DFT results

SrIn2O4 (Fd-3m)
functional: r2SCAN+D3(BJ)-ATM
volume: 15 Å³/atom
expt.: SrIn2O4 (Pnma): volume = 13.10 Å³/atom (diffraction)

MgZrPd2 (Fm-3m)
functional: PET-MAD-S 1.6 (machine-learned potential)
volume: 17 Å³/atom

Pd3Cd (P63/mmc)
functional: PET-MAD-S 1.6 (machine-learned potential)
volume: 16 Å³/atom

CuHgSI (Pna2_1)
functional: PBEsol
volume: 25 Å³/atom
expt.: volume = 26.18 Å³/atom (diffraction)

RbNaPb2SbAs (Cm)
functional: LDA
volume: 31 Å³/atom

Hf2Zr2Ta3NbSn4 (C2)
functional: r²SCAN
volume: 21 Å³/atom

AgIn2AsSe2 (I-4m2)
functional: r2SCAN+D3(BJ)-ATM
volume: 28 Å³/atom

half-Heusler ZrPdGe (F-43m)
functional: r²SCAN
volume: 19 Å³/atom

RbLi2BiCl6 (R-3)
functional: SevenNet-l3i5 (machine-learned potential)
volume: 31 Å³/atom

SbAs3 (Fdd2)
functional: r2SCAN+D3(BJ)
volume: 24 Å³/atom

WMoRu5Ir (Amm2)
functional: r²SCAN
volume: 14 Å³/atom

RbLiZnO2 (C2/m)
functional: r²SCAN
volume: 14 Å³/atom

In4AlPSb4 (Imm2)
functional: MACE-MPA-0 (machine-learned potential)
volume: 32 Å³/atom

CdGa2HfO6 (P-3m1)
functional: PBEsol
volume: 12 Å³/atom

LiAg3Pb4Te4F4 (I-42m)
functional: PET-MAD-S 1.6 (machine-learned potential)
volume: 23 Å³/atom

Hf3Fe2Cu (P4/mmm)
functional: SevenNet-0 (machine-learned potential)
volume: 16 Å³/atom

La4PtCu3 (Pmm2)
functional: HISS+SOC
volume: 26 Å³/atom

Ba2SrSi3O9 (R-3m)
functional: HSE06
volume: 11 Å³/atom

Ta2Cu3Ga (P2/m)
functional: PET-OMat-S (machine-learned potential)
volume: 15 Å³/atom

LaSc5Al4 (P4/mmm)
functional: r²SCAN
volume: 21 Å³/atom

SrMg2PtSi (I4mm)
functional: PET-OMat-S (machine-learned potential)
volume: 22 Å³/atom

Hf2Zr2N3 (C2/m)
functional: r2SCAN+D3(BJ)-ATM
volume: 13 Å³/atom

Ag4Au5Cu (P2/m)
functional: EAM (force field)
volume: 16 Å³/atom

Cu4Al (P-3m1)
functional: MACE-MPA-0 (machine-learned potential)
volume: 13 Å³/atom